DFT results

According to r²SCAN, YScSi (No. 139) has an atomic volume of 23 Å^3/atom. At the G0W0@r2SCAN, before the exciton level, SrAlSiN$_{3}$ (No. 4) shows a calculated G₀W₀ quasiparticle gap (excitonic effects neglected) of 5.34 eV. At the strained cells' stresses (r2SCAN) level, MgZnTeSe (No. 160) shows a longitudinal modulus used as AMSET input of 76 GPa. According to harmonic phonons in HSE06 (as a correction to r2SCAN's, with PBEsol+U's Born charges), the strontium manganese tungsten oxide Sr2MnWO6 (P21/c, no. 14) (element: O) has a wavenumber of the lowest-lying q = 0 optical phonon at the HSE06 level (negative for an unstable mode) of 81 1/cm, an ω$_{max}$(Γ) (HSE06, no LO-TO splitting) of 837 1/cm, a phonon ω$_{min}$ over cell-doubling q (HSE06, < 0 if imaginary) of 61 1/cm, a HSE06 imaginary soft-mode frequency (most negative value, 0 if none) of 0 1/cm, a phonon ω$_{max}$ (HSE06) of 837 1/cm and an average phonon frequency (HSE06) of 309 1/cm. When it is measured, the highest zone-centre phonon is 830 cm⁻¹ (powder, Raman). At the r²SCAN level, Mn$_{2}$VO$_{5}$ (No. 15) shows a highest magnetic moment on any atom of 3.94 Bohr magnetons, a volume magnetization μ$_{0M}$ of 0.00 T and a min(E$_{non}$-FM) − E$_{FM}$ of -37 meV per magnetic atom. According to r²SCAN, In3AsP2 (Cc) has an EPC constant λ at a p-type doping level of 0.05 holes/atom (r2SCAN) of 0.194, a logarithmic average phonon frequency ω$_{log}$ at 0.05 holes per atom in r2SCAN of 13.8 meV, an anisotropic T$_{c}$ at a doping of 0.05 holes per atom (r2SCAN) of 0.0 K and a superconducting critical temperature T$_{c}$ at a hole concentration of 0.05 per atom in r2SCAN of 0.0 K. At the an optimally tuned hybrid (PBE-based) level, AgHg2AlSe4 (I-42m) shows a tuned fraction of short-range exact exchange of 30.9 % and a position variance ⟨r²⟩ − ⟨r⟩² of the tuning Wannier function of 3.77 Å². According to r2SCAN+rVV10, BaCdF$_{4}$ (No. 15) has an atomic volume of 17 Å^3/atom. According to r²SCAN, a SrPtIn$_{4}$(010) slab (No. 63) has a WF of 4.0 eV. At the r2SCANh level, ZnAlAsS (No. 160) (remark: without LO-TO splitting) shows a highest optical phonon frequency at Γ of 413 1/cm. According to r2SCAN+U, ilmenite-type ZnTiO3 (R-3) (temperature: 300) has a largest principal value of the r2SCAN+U BTE lattice thermal conductivity tensor at 300 K of 6.75 W m⁻¹ K⁻¹, a r2SCAN+U BTE mean phonon thermal conductivity at 300 K neglecting phonon-isotope scattering of 6.41 W m⁻¹ K⁻¹, a Γ$_{4ph}$/Γ$_{total}$ of heat-carrying phonons at 300 K (r2SCAN+U, BTE) of 11.8 %, a thermal-conductivity-weighted median phonon mean free path Λ$_{50}$ at 300 K (Boltzmann transport, r2SCAN with Hubbard U) of 36.5 nm, a κ$_{L}$ along a at 300 K (BTE, r2SCAN+U) of 6.75 W m⁻¹ K⁻¹ and a r2SCAN+U phonon thermal conductivity in the b direction at 300 K from the Boltzmann transport equation of 6.75 W m⁻¹ K⁻¹. At the r²SCAN level, GdHIF (R-3m) shows a bulk modulus K of 25 GPa. At the r²SCAN level, Nd$_{3}$CuGa$_{3}$ (No. 12) (remark: 4f moments left out) shows a net magnetization of 0.0 μ_B/atom. According to r²SCAN, Y$_{9}$Al$_{5}$S$_{21}$ (No. 146) has a mass density of 3.63 g/cc, a signed distance to the hull of all other phases (positive above) of 7 meV per atom and an energy of cohesion of 5.34 eV atom⁻¹. According to r2SCANh, TlSmTe$_{2}$ (No. 166) (remark: 4f levels left out) has a calculated band gap E$_{g}$ of 1.3 eV. According to r2SCAN+rVV10, hcp scandium has a heat of formation of 0.0 eV atom⁻¹. According to r²SCAN, a C$_{5}$N$_{4}$(110) slab (No. 217) has an ionisation energy of 10.2 eV. According to r2SCAN, quasi-harmonic to first order, FeCo$_{3}$ (No. 221) has a direction-averaged linear expansion coefficient α$_{L}$(300 K) computed with the r2SCAN functional of 11.04 ×10⁻⁶ K⁻¹, an average linear thermal expansion coefficient from 300 to 1000 K calculated with r2SCAN of 11.7 ×10⁻⁶ K⁻¹, an average Grüneisen parameter at 300 K (r2SCAN) of 1.88 and an isochoric temperature derivative of pressure at 300 K from r2SCAN of 6.56 MPa/K. At the r²SCAN level, the (11-1) surface of Na4GaAl2Si3O12Br (Cc) (remark: perhaps lowered by a distortion) shows a surface formation energy of 1.2 J m-2. According to derived from AMSET without the carriers' screening of phonons (r2SCAN's bands fitted to HSE06's, with spin-orbit coupling), and from the phonons' Boltzmann equation (r2SCAN+rVV10), GaAlSb$_{2}$ (No. 160) has a peak p-type ZT at 600 K with the lattice thermal conductivity scaled from 300 K of 0.137. At the r2SCAN+rVV10 level, La$_{4}$SnTe$_{3}$ (No. 139) shows a calculated band gap E$_{g}$ of 0.0 eV. At the r²SCAN level, rock-salt ScAs (Fm-3m) shows an atomic volume of 21 Å^3/atom. Experimentally, it has a volume of 20.39 Å³/atom (diffraction). According to r2SCAN+rVV10, ZnGeTeO$_{6}$ (No. 149) has an atomic volume of 11 Å^3/atom. According to r2SCANh, Ruddlesden–Popper Sr$_{3}$Sn$_{2}$O$_{7}$ (No. 36) has an atomic volume of 14 Å^3/atom. In the lab, Sr3Sn2O7 (Cmcm) shows a volume of 14.12 Å³/atom (diffraction). At the r2SCAN+rVV10 level, calcite-type indium borate (No. 167) shows a mass density of 5.54 g/cc, a signed distance to the hull of all other phases (positive above) of -93 meV per atom and an energy of cohesion of 5.84 eV atom⁻¹. At the r²SCAN level, a ZrTiPd(013) slab (No. 38) shows a surface formation energy of 1.8 J m-2. At the GGA-PBEsol level, FeCoAl2 (P4/mmm) shows a heat of formation of -0.5 eV atom⁻¹. At the r2SCAN+rVV10 level, a lithium orthovanadate(010) slab (No. 31) shows a surface formation energy of 0.6 J m-2. According to r2SCAN+rVV10, HoCo2Si2 (I4/mmm) has a heat of formation of -0.8 eV atom⁻¹. According to r²SCAN, Nb$_{5}$Si$_{3}$B (No. 193) has a r2SCAN square-wire resistivity ρ (w = 8 nm, T = 300 K, any SOC correction included) of 51.2 micro-ohm cm, a τ$_{Drude}$ (300 K, r2SCAN, SOC-corrected where applicable) of 9.7 fs, a r2SCAN Ziman electron-phonon resistivity at 77 K, SOC-corrected where applicable of 4.22 micro-ohm cm, a plasma frequency ω$_{p}$ (r²SCAN, with any spin-orbit correction) of 3.56 eV, a d ln ρ$_{e}$-ph/dT at T = 300 K (r2SCAN, SOC-corrected where applicable) of 0.401 % per K and a maximum-to-minimum directional resistivity ratio of 1.23. According to r2SCAN+rVV10, Ag$_{2}$SnTe$_{2}$S (No. 36) has a CB to CB+1 separation ΔE at the CBM k-point of 0.87 eV, a smallest separation ΔE$_{min}$ to the next band for near-edge hole states of 0.10 eV, a minimum eigenvalue of the hole effective-mass tensor of 0.88 m0, an effective hole mass m$_{h}$* along the direction of largest mass of 1.50 m0, a splitting between the spin-up and spin-down valence band maxima of 0.00 eV and a vertical energy spacing from the valence band edge to the next band below of 0.29 eV. According to r²SCAN, hexagonal lanthanum oxide (No. 164) has an atomic volume of 16 Å^3/atom. Experimentally, La2O3 (Ia-3) has a volume of 18.62 Å³/atom (diffraction).